Computed values

| Formula | Symmetry | Functional | Remark | Result | lab value |
|---|---|---|---|---|---|
| anatase-type SnO2 | I41/amd | DFT (PBE) | without LO-TO splitting | ω_max(Γ) 698 cm-1 | SnO2 (P42/mnm): highest zone-centre phonon 781 cm⁻¹ (Raman) |
| CdHg₃Te₄ | P4̄m2, tetragonal | DFT-LDA | doubtful: it includes the strain energy of another functional's geometry | ΔHf -0.2 eV/atom | - |